r²SCAN+U gives Ba<sub>2</sub>Co<sub>4</sub>La<sub>2</sub>O<sub>11</sub> [Pmmm] a max. atomic moment of 2.60 μ_B, a spontaneous magnetization of 0.00 T and a magnitude of the spin polarisation of the Fermi-level density of states of 0.00 %. r²SCAN gives O<sub>7</sub>Si<sub>2</sub>V<sub>2</sub> [P-1] a max. atomic moment of 1.53 μ_B, a spontaneous magnetization of 0.00 T and a lowest energy among non-FM spin configurations, referenced to FM of -5 meV per magnetic atom. r²SCAN gives Al<sub>2</sub>CoMn [I4/mmm] a max. atomic moment of 3.12 μ_B, a spontaneous magnetization of 0.00 T, a magnitude of the spin polarisation of the Fermi-level density of states of 0.00 % and a lowest energy among non-FM spin configurations, referenced to FM of -50 meV per magnetic atom. r²SCAN gives VCr3 [Fm-3m] a max. atomic moment of 2.29 μ_B, a spontaneous magnetization of 0.11 T, a magnitude of the spin polarisation of the Fermi-level density of states of 57 % and a lowest energy among non-FM spin configurations, referenced to FM of -93 meV per magnetic atom. r²SCAN gives GaMn<sub>3</sub>V<sub>2</sub> [P-3m1] a max. atomic moment of 3.07 μ_B, a spontaneous magnetization of 0.63 T and a magnitude of the spin polarisation of the Fermi-level density of states of 1 %. r²SCAN predicts that F<sub>7</sub>Fe<sub>3</sub>Li<sub>3</sub>O [Cc] has a max. atomic moment of 3.31 μ_B, a spontaneous magnetization of 0.00 T and a lowest energy among non-FM spin configurations, referenced to FM of -40 meV per magnetic atom. r²SCAN gives HfO<sub>4</sub>V [P2/c] (remark: the magnetic order is undecided) a max. atomic moment of 0.76 μ_B, a spontaneous magnetization of 0.00 T and a lowest energy among non-FM spin configurations, referenced to FM of -1 meV per magnetic atom. r²SCAN predicts that Heusler Co<sub>2</sub>SnTi has a max. atomic moment of 1.25 μ_B, a spontaneous magnetization of 0.42 T, a magnitude of the spin polarisation of the Fermi-level density of states of 100 % and a lowest energy among non-FM spin configurations, referenced to FM of 122 meV per magnetic atom. In the lab, Co2SnTi (Fm-3m) shows an ordered moment of 1.03 μB (for Co, Moment per Co) and a saturation moment per atom of 0.5 μB (L2_1 Heusler).